Calculated properties

## GeCu2O4 [C2/c], substitutional vanadium impurity at the germanium site, 1/4 substitution
HSE06 results
calculated width of the largest electronic gap close to EF: 2.722 eV
calculated E_LUMO − E_HOMO: 0.000 eV

## Tl2O [R-3m]
DD-RSH-CAM results
calculated width of the largest electronic gap close to EF: 0.885 eV
calculated E_LUMO − E_HOMO: 0.885 eV

## Cs5Nb2S4Cl9 [Immm], substitutional tellurium impurity at the chlorine site (site 2 of 3), 1/18 substitution
GW (G₀W₀@r²SCAN) results
remark: doubtful
calculated width of the largest electronic gap close to EF: 2.000 eV

## SrLa2S2F4 [I4/mmm], substitutional barium impurity at the lanthanum site, 1/10 substitution
HSE06 results
calculated width of the largest electronic gap close to EF: 2.832 eV
calculated E_LUMO − E_HOMO: 0.000 eV

## CsYZnTe3 [Cmcm]
MS-B86bl results
calculated width of the largest electronic gap close to EF: 1.659 eV
calculated E_LUMO − E_HOMO: 1.659 eV

## Ca3Ga3Si2TaO14 [P321], Se substituting for O (next to 1 Ga and 1 Ta), 1 in 28
DD-r²SCANH results
calculated width of the largest electronic gap close to EF: 5.691 eV
calculated E_LUMO − E_HOMO: 5.691 eV

## AgVO3 [P1]
HSE06 results
remark: doubtful: the cell isn't fully relaxed
calculated width of the largest electronic gap close to EF: 3.371 eV
calculated E_LUMO − E_HOMO: 3.371 eV

## eulytine (Bi4Si3O12)
PBE0 results
calculated width of the largest electronic gap close to EF: 6.121 eV
calculated E_LUMO − E_HOMO: 6.121 eV
experimental value: optical gap = 4.35 eV (single crystal, transmission cut-off wavelength)

## ZnGa2S4 [P-42m], substitutional gold impurity at the zinc site, 1/4 substitution
PBEsol results
remark: doubtful: the moment doesn't fit the electron count, so bands are partly filled on this k-mesh
calculated width of the largest electronic gap close to EF: 1.567 eV
calculated E_LUMO − E_HOMO: 0.000 eV

## Mg2VO3 [Immm], neutral missing oxygen atom (site 2 of 2), 48-atom host supercell
r2SCAN results
calculated width of the largest electronic gap close to EF: 2.148 eV
calculated E_LUMO − E_HOMO: 2.148 eV

## sulvanite Cu3NbTe4 [P-43m], substitutional zirconium impurity at the niobium site, 1/4 substitution
HSE06 results
calculated width of the largest electronic gap close to EF: 1.536 eV
calculated E_LUMO − E_HOMO: 0.000 eV

## Mg2SiO4 [Cmc2_1], substitutional cobalt impurity at the magnesium site (6-fold site), 8.33% Co-doped
SOGGA11 results
remark: doubtful
calculated width of the largest electronic gap close to EF: 1.394 eV
experimental value: undoped Mg2SiO4 (forsterite, Pnma): optical gap = 7.5 eV (single crystal, onset of absorption, possibly excitonic, band gap may be higher, optical transmission)

## CsBr3 [R-3m], substitutional selenium impurity at the bromine site (2-fold site), 1/24 substitution
PBE0-1/3 results
remark: doubtful
calculated width of the largest electronic gap close to EF: 2.684 eV
calculated E_LUMO − E_HOMO: 2.684 eV

## BaGe3Se4 [Pm]
optB86b-vdW results
calculated width of the largest electronic gap close to EF: 0.593 eV
calculated E_LUMO − E_HOMO: 0.593 eV

## LuTlS2 [R-3m], substitutional cadmium impurity at the thallium site, 1/7 substitution
r2SCAN results
calculated width of the largest electronic gap close to EF: 0.605 eV
calculated E_LUMO − E_HOMO: 0.000 eV

## YSc2In3N6 [Pmm2], substitutional zinc impurity at the indium site (site 1 of 3), 1/6 substitution
HSE06 results
calculated width of the largest electronic gap close to EF: 2.308 eV
calculated E_LUMO − E_HOMO: 0.000 eV

## ReCl2Br2 [Immm]
rVV10 results
calculated width of the largest electronic gap close to EF: 0.534 eV
calculated E_LUMO − E_HOMO: 0.534 eV

## CdAs2 [I4_122], substitutional manganese impurity at the cadmium site, 1/16 substitution
DD-PBE0 results
calculated width of the largest electronic gap close to EF: 0.677 eV
calculated E_LUMO − E_HOMO: 0.677 eV
net μ_spin per cell: 5 μ_B
largest atomic spin magnetic moment: 4.393 μ_B
experimental value: undoped CdAs2 (tetragonal, I4122): band gap = 1.0 eV

## In3Ga3PAs5 [Pm], substitutional germanium impurity at the indium site (next to 2 As and 2 P), 1/6 substitution
r2SCAN results
calculated width of the largest electronic gap close to EF: 0.205 eV
calculated E_LUMO − E_HOMO: 0.000 eV

## SiO2 [P6322]
HSEsol results
calculated width of the largest electronic gap close to EF: 7.322 eV
calculated E_LUMO − E_HOMO: 7.322 eV
experimental value: SiO2 (phase not stated): band gap = 9.0 eV (300 K)

## ordered Ga0.5Al0.5Te0.125Se0.875 [P3m1]
r²SCAN+rVV10 results
calculated width of the largest electronic gap close to EF: 1.018 eV
calculated E_LUMO − E_HOMO: 1.018 eV

## Hf3SnSe8 [P2/m], neutral oxygen in an interstitial position, 24-atom host supercell
HSE06+D3(BJ) results
calculated width of the largest electronic gap close to EF: 0.933 eV
calculated E_LUMO − E_HOMO: 0.933 eV

## MgCd5STe5 [P3m1]
r²SCAN+D3(BJ)-ATM results
calculated width of the largest electronic gap close to EF: 1.286 eV
calculated E_LUMO − E_HOMO: 1.286 eV

## Cs4Cl3Br [Cmmm]
r2SCAN results
calculated width of the largest electronic gap close to EF: 5.178 eV
calculated E_LUMO − E_HOMO: 5.178 eV

## InRhF6 [R-3], substitutional manganese impurity at the rhodium site, 1/4 substitution
DD-RSH-CAM results
remark: doubtful
calculated width of the largest electronic gap close to EF: 6.698 eV
net μ_spin per cell: 4 μ_B

## ordered Hg0.2Zn0.8S0.8Se0.2 [R3m], substitutional cadmium impurity at the mercury site, 1/4 substitution
HLE16 results
calculated width of the largest electronic gap close to EF: 2.209 eV
calculated E_LUMO − E_HOMO: 2.209 eV

## Ba3WO5Cl2 [P21/m]
PBEsol results
remark: doubtful: it relaxed to a cell whose proportions differ from the given one's by over 8%
calculated width of the largest electronic gap close to EF: 3.656 eV
calculated E_LUMO − E_HOMO: 3.656 eV

## ordered PbS0.5Se0.5 [Cmmm], substitutional tin impurity at the lead site (next to 2 S and 4 Se), 12.5% Sn-doped
HSE06 results
calculated width of the largest electronic gap close to EF: 0.461 eV
calculated E_LUMO − E_HOMO: 0.461 eV
experimental value: undoped PbS0.5Se0.5 (alloy, Fm-3m): band gap = 0.33 eV (300 K)

## ordered Ga0.4Al0.6P [R3m], substitutional silicon impurity at the gallium site (site 1 of 2), 16.7% Si-doped
AM05 results
calculated width of the largest electronic gap close to EF: 1.276 eV
calculated E_LUMO − E_HOMO: 0.000 eV

## ordered MoSSe0.5Te0.5, substitutional phosphorus impurity at the selenium site in a sheet, 1/6 substitution
HSE06 results
calculated width of the largest electronic gap close to EF: 1.104 eV
calculated E_LUMO − E_HOMO: 0.639 eV
net μ_spin per cell: 1 μ_B
largest atomic spin magnetic moment: 0.260 μ_B

## Zn2SiO4 [I-42d], substitutional arsenic impurity at the zinc site, 1/8 substitution
HSE06 results
remark: doubtful
calculated width of the largest electronic gap close to EF: 2.065 eV
experimental value: undoped Zn2SiO4 (willemite, R-3): band gap = 5.4 eV

## thortveitite-type Ca2As2O7 [C2/m], Sn substituting for As, 1 in 6
PBEsol+D3(BJ) results
calculated width of the largest electronic gap close to EF: 3.190 eV
calculated E_LUMO − E_HOMO: 0.123 eV